Simulation summary

Calculations on Mn2AlSbO6 (space group R3) with DFT-r2SCAN yield a largest atom-resolved magnetic moment of 4.14 μ_B, a magnetic polarization J of 0.00 T and a magnetic energy difference ΔE = E_other − EFM (lowest-energy other order) of -42 meV per magnetic atom.
Calculations on CsCr3O8 (space group P-3m1) with PBE+U yield a largest atom-resolved magnetic moment of 2.32 μ_B, a magnetic polarization J of 0.00 T and a magnetic energy difference ΔE = E_other − EFM (lowest-energy other order) of -7 meV per magnetic atom.
With r2SCAN+rVV10, we obtain for NaV2O5 (space group Pmmn) a largest atom-resolved magnetic moment of 0.35 μ_B, a magnetic polarization J of 0.00 T and a magnetic energy difference ΔE = E_other − EFM (lowest-energy other order) of -14 meV per magnetic atom.
With r2SCAN+rVV10, we obtain for CrMoBr6 (space group P42/m) a largest atom-resolved magnetic moment of 2.73 μ_B, a magnetic polarization J of 0.00 T and a magnetic energy difference ΔE = E_other − EFM (lowest-energy other order) of -102 meV per magnetic atom.
Calculations on CsFeSiO4 (space group F-43m) with DFT-r2SCAN yield a largest atom-resolved magnetic moment of 3.74 μ_B, a magnetic polarization J of 0.00 T and a magnetic energy difference ΔE = E_other − EFM (lowest-energy other order) of -25 meV per magnetic atom.
Calculations on CrMoCl6 (space group Fdd2) with r2SCAN+U+rVV10 yield a largest atom-resolved magnetic moment of 2.78 μ_B, a magnetic polarization J of 0.37 T and a magnetic energy difference ΔE = E_other − EFM (lowest-energy other order) of 4 meV per magnetic atom.
With DFT-r2SCAN, we obtain for Cu3MnFeS4 (space group I-42m) a largest atom-resolved magnetic moment of 3.90 μ_B, a magnetic polarization J of 0.00 T and a magnetic energy difference ΔE = E_other − EFM (lowest-energy other order) of -281 meV per magnetic atom.
With r2SCAN+U, we obtain for Sr4Mn4O11 (space group Cm) a largest atom-resolved magnetic moment of 3.04 μ_B, a magnetic polarization J of 0.00 T and a magnetic energy difference ΔE = E_other − EFM (lowest-energy other order) of -50 meV per magnetic atom.
With DFT-PBE, we obtain for Sc2NiSi2 (space group C2/m) a largest atom-resolved magnetic moment of 0.13 μ_B, a magnetic polarization J of 0.06 T, an abs((N_↑ − N_↓)/(N_↑ + N_↓)) at EF of 16 % and a magnetic energy difference ΔE = E_other − EFM (lowest-energy other order) of 6 meV per magnetic atom.
Calculations on A15 V3Si (space group Pm-3n) with DFT-r2SCAN (remark: the magnetic order is undecided) yield a largest atom-resolved magnetic moment of 0.18 μ_B, a magnetic polarization J of 0.17 T, an abs((N_↑ − N_↓)/(N_↑ + N_↓)) at EF of 32 % and a magnetic energy difference ΔE = E_other − EFM (lowest-energy other order) of 4 meV per magnetic atom.
Calculations on BiMnSe2Cl (space group C2/m) with r2SCAN+rVV10 yield a largest atom-resolved magnetic moment of 4.43 μ_B, a magnetic polarization J of 0.00 T and a magnetic energy difference ΔE = E_other − EFM (lowest-energy other order) of -26 meV per magnetic atom.
Calculations on K2NiO3 (space group C2/m) with DFT-r2SCAN yield a largest atom-resolved magnetic moment of 1.93 μ_B, a magnetic polarization J of 0.00 T and a magnetic energy difference ΔE = E_other − EFM (lowest-energy other order) of -5 meV per magnetic atom.
With DFT-r2SCAN, we obtain for LuTiF6 (space group Fm-3m) a largest atom-resolved magnetic moment of 0.71 μ_B, a magnetic polarization J of 0.00 T and a magnetic energy difference ΔE = E_other − EFM (lowest-energy other order) of -1 meV per magnetic atom.
With DFT-r2SCAN, we obtain for Ta2VCoB4 (space group Amm2) a largest atom-resolved magnetic moment of 1.39 μ_B, a magnetic polarization J of 0.00 T, an abs((N_↑ − N_↓)/(N_↑ + N_↓)) at EF of 0.0 % and a magnetic energy difference ΔE = E_other − EFM (lowest-energy other order) of -33 meV per magnetic atom.
With r2SCAN+U, we obtain for Li2CrF6 (space group P42/mnm) (remark: the magnetic order is undecided) a largest atom-resolved magnetic moment of 1.64 μ_B, a magnetic polarization J of 0.25 T and a magnetic energy difference ΔE = E_other − EFM (lowest-energy other order) of 0.0 meV per magnetic atom.
With DFT-r2SCAN, we obtain for gamma-MnO(OH) (space group P21/c) a largest atom-resolved magnetic moment of 3.21 μ_B, a magnetic polarization J of 0.00 T and a magnetic energy difference ΔE = E_other − EFM (lowest-energy other order) of -69 meV per magnetic atom.
With DFT-r2SCAN, we obtain for Co2BiTe (space group P-6m2) a largest atom-resolved magnetic moment of 1.58 μ_B, a magnetic polarization J of 0.42 T, an abs((N_↑ − N_↓)/(N_↑ + N_↓)) at EF of 52 % and a magnetic energy difference ΔE = E_other − EFM (lowest-energy other order) of 101.9 meV per magnetic atom.
With r2SCAN+U, we obtain for double perovskite Sr2CrOsO6 (space group Fm-3m) a largest atom-resolved magnetic moment of 2.27 μ_B, a magnetic polarization J of 0.00 T and a magnetic energy difference ΔE = E_other − EFM (lowest-energy other order) of -284.3 meV per magnetic atom. Measurements on Sr2CrOsO6 (R-3) find an ordered moment of 2.03 μB (for Cr, 2 K, neutron powder diffraction) and a saturation moment per atom of 0.022 μB (polycrystal, 4.5 K, vibrating-sample magnetometry up to 35 T).
Calculations on Zn2AlCr3O8 (space group R-3m) with DFT-r2SCAN yield a largest atom-resolved magnetic moment of 2.41 μ_B, a magnetic polarization J of 0.00 T and a magnetic energy difference ΔE = E_other − EFM (lowest-energy other order) of -30 meV per magnetic atom.
Calculations on CuSnF7 (space group I4mm) with DFT-r2SCAN yield a largest atom-resolved magnetic moment of 1.07 μ_B, a magnetic polarization J of 0.00 T and a magnetic energy difference ΔE = E_other − EFM (lowest-energy other order) of -175 meV per magnetic atom.
With r2SCAN+rVV10, we obtain for VMoO4F2 (space group P-1) a largest atom-resolved magnetic moment of 0.55 μ_B, a magnetic polarization J of 0.00 T and a magnetic energy difference ΔE = E_other − EFM (lowest-energy other order) of -32 meV per magnetic atom.
Calculations on delafossite AgCrO2 (space group R-3m) with r2SCAN+rVV10 yield a largest atom-resolved magnetic moment of 2.38 μ_B, a magnetic polarization J of 0.00 T and a magnetic energy difference ΔE = E_other − EFM (lowest-energy other order) of -18 meV per magnetic atom.
With DFT-r2SCAN, we obtain for Mn2WAl (space group Fm-3m) a largest atom-resolved magnetic moment of 3.23 μ_B, a magnetic polarization J of 1.05 T, an abs((N_↑ − N_↓)/(N_↑ + N_↓)) at EF of 4 % and a magnetic energy difference ΔE = E_other − EFM (lowest-energy other order) of 26 meV per magnetic atom.
With r2SCAN+U+rVV10, we obtain for Na2Fe3O6 (space group P-1) a largest atom-resolved magnetic moment of 3.96 μ_B, a magnetic polarization J of 0.00 T and a magnetic energy difference ΔE = E_other − EFM (lowest-energy other order) of -33 meV per magnetic atom.